According to PET-OMat-S (machine-learned potential), Au2CaSn2 in #139 has a lowest optical phonon at the zone centre (negative if imaginary) of -43.31 cm⁻¹.
According to DFT (PBEsol), CuAl2-type BFe2 (at 8 GPa) has a lowest optical phonon at the zone centre (negative if imaginary) of 195.0 cm⁻¹.
According to DFT (r2SCAN), Cl2INa in #15 (+2% biaxial strain in the (001) plane, other dimensions held) has a lowest optical phonon at the zone centre (negative if imaginary) of 27.94 cm⁻¹.
According to hybrid DFT (HSE06), Te4W3 in #176 has a lowest optical phonon at the zone centre (negative if imaginary) of 52.48 cm⁻¹.
At the DFT (r2SCAN) level, Ba2CaEuMg2 in #139 (remark: not the ground state) shows a lowest optical phonon at the zone centre (negative if imaginary) of 38.95 cm⁻¹.
At the PET-OMAD-S (machine-learned potential) level, Si2VW in #187 shows a lowest optical phonon at the zone centre (negative if imaginary) of 166.4 cm⁻¹.
According to DFT (r2SCAN), WNi2 in Immm (+1% biaxial strain in the (001) plane) has a lowest optical phonon at the zone centre (negative if imaginary) of 134.1 cm⁻¹.
According to SevenNet-l3i5+D3(BJ) (machine-learned potential), InO6YZn3 in #160 has a lowest optical phonon at the zone centre (negative if imaginary) of 50.35 cm⁻¹.
According to r2SCAN+rVV10, 2H-Se2W has a lowest optical phonon at the zone centre (negative if imaginary) of 21.81 cm⁻¹, a mean lattice thermal conductivity at 300 K of 39.77 W/(m K), a lattice thermal conductivity across the c axis at 300 K of 58.33 W/(m K) and a mean lattice thermal conductivity at 300 K with a single isotope of each element of 42.78 W/(m K). As measured, it has a thermal conductivity of 2.45 W/(m K) (along c, 295 K, time-domain thermoreflectance) and a thermal conductivity of 40 W/(m K) (in the basal plane, 295 K, time-domain thermoreflectance).
According to DFT (PBEsol), Cl3Cs2K in #164 has a lowest optical phonon at the zone centre (negative if imaginary) of 41.46 cm⁻¹, a mean electronic relative permittivity of 2.487, a long-wavelength refractive index (mean over directions) of 1.577 and a birefringence (extraordinary less ordinary index) of 0.005.
According to DFT (PBEsol), Cu2SSe3Tl2 in #5 (at 4 GPa) has a lowest optical phonon at the zone centre (negative if imaginary) of 39.96 cm⁻¹.
At the SevenNet-l3i5 (machine-learned potential) level, OS2Sr3 in #164 shows a lowest optical phonon at the zone centre (negative if imaginary) of 74.95 cm⁻¹.
At the hybrid DFT (HSE06) level, AuCoSn in #139 shows a lowest optical phonon at the zone centre (negative if imaginary) of 67.93 cm⁻¹.
At the hybrid DFT (HSE06) level, AlCo2Si in #225 (+1.6% biaxial strain in the (110) plane, other dimensions held) shows a lowest optical phonon at the zone centre (negative if imaginary) of 234.9 cm⁻¹.
According to r2SCAN+D3(BJ), HfO8W2 in #164 has a lowest optical phonon at the zone centre (negative if imaginary) of 29.45 cm⁻¹.
According to MACE-MPA-0 (machine-learned potential), Pt9CdIn2 in P-3m1 has a lowest optical phonon at the zone centre (negative if imaginary) of 59.70 cm⁻¹.